Simulation summary

With r2SCAN, we obtain for AgAlS2 (R-3m) (+2% biaxial strain in the (0001) plane) a calculated energy gap of 2.27 eV. As measured, AgAlS2 (I-42d) has a band gap of 3.19 eV (the energy of the direct band-edge exciton, at 300 K, by thermoreflectance spectroscopy, on a single crystal).
With r2SCAN, we obtain for Cs2HfBr5I (I4mm, #107) (-2% uniaxial strain along [110]) a total energy per atom referenced to zero strain of 0.566 meV per atom and a uniaxial stress σ (positive in tension) of -0.233 GPa.
Calculations on Sn5GeSi4C2 (Cm) (-1% biaxial strain in the (001) plane) with HSEsol yield a total energy per atom referenced to zero strain of 2.795 meV per atom and a ⟨σ_∥⟩ (tension positive) of -2.154 GPa.
With r2SCAN, we obtain for TlErTe2 (R-3m, #166) (remark: not the ground state; doubtful: the cell isn't fully relaxed) a DOS within ~0.2 eV of E_F of 1.285 states/eV per atom, a ⟨v_F⟩ of 0.312 10⁵ m/s, a spin polarization near E_F of -95.87 % and a maximum local spin moment of 2.836 μ_B.
With r2SCAN, we obtain for Mg2NaInSe4 (Cm, #8) (remark: doubtful) a directional harmonic mean hole mass ⟨1/m_h*⟩⁻¹ of 1.224 m_0.
Calculations on MgHfN2 (I-42d, #122) with AM05 (remark: doubtful: it includes the strain energy of another functional's geometry) yield an E_f of -1.26 eV atom⁻¹.
With r2SCAN+D3(BJ), we obtain for Zr2Mo2CN (P2/m, #10) (remark: without LO-TO splitting) an ω_max(Γ) of 669 1/cm.
With r2SCAN, we obtain for Fe5Ga (C2/m) (+2.4% uniaxial strain along [010]) a minimum optical phonon frequency ω_min at the Γ point (imaginary modes negative) of 117.7 1/cm.
Calculations on ordered Sr2Ir2Al0.5Ga0.5Si (I4mm, #107) with PET-MAD-S 1.6 (machine-learned potential) yield a volume per atom of 23.6 Å^3/atom.
With r2SCAN+SOC, we obtain for Ba2SrNSb (P4/mmm) (remark: doubtful: so small a gap may close between the k-points) a calculated energy gap of 0.02 eV.
With r2SCAN, we obtain for stannite Cu2HgSiTe4 (I-42m) (+2% biaxial strain in the (110) plane) (remark: without LO-TO splitting) an ω_max(Γ) of 339 1/cm.
Calculations on Ti2MoRu9 (P-3m1, #164) with PBEsol yield a calculated energy gap of 0.00 eV.